Simulation summary

BaYb₂Si₃O₁₀ [P2₁/m, No. 11]
functional: r²SCAN
mean atomic volume: 13.3 Å³ per atom
measured: volume 13.26 Å³/atom (diffraction)

Hf₃ZrZn₈ [P3m1, No. 156]
functional: r²SCAN
computed bandgap: 0.00 eV

SrCa₃Si₄ [Pmm2, No. 25]
functional: r²SCAN
ratio of absorption cross-section to particle volume for a small sphere suspended in water at wavelengths of 400 to 700 nm: 10 μm²/μm³
ratio of absorption cross-section to particle volume for a small sphere suspended in water at wavelengths of 700 to 1350 nm: 6.7 μm²/μm³

MgNi₃Rh₃P₄ [P6̄m2, No. 187]
functional: r²SCAN
unscreened Drude plasma frequency ħω_p: 3.12 eV
lowest unscreened intraband plasma energy over electric-field directions: 2.99 eV
lowest plasmon excitation energy: 20.58 eV
solar absorptivity of the opaque material: 47 %
visible light transmission (VLT) through a 10 nm film: 27 %
spectral extent of optical hyperbolicity: 0.00 eV

Y3ScSn2C [Immm]
functional: r²SCAN
density of states at the Fermi energy including spin-orbit interaction: 0.05 per eV per atom

Sr₂Ir₄GaGe₃ [P4̄m2, No. 115]
functional: r²SCAN
Ir–Ge nearest-neighbor distance: 2.49 angstrom
Ir–Ga nearest-neighbor distance: 2.52 angstrom
Sr–Ir nearest-neighbor distance: 3.26 angstrom

Sc3Mg8 [R-3m]
functional: r²SCAN
D(EF): 0.56 per eV per atom

Cu2CoTi3(PO4)6 [P1]
functional: r²SCAN+U
formation energy: -2.44 eV/atom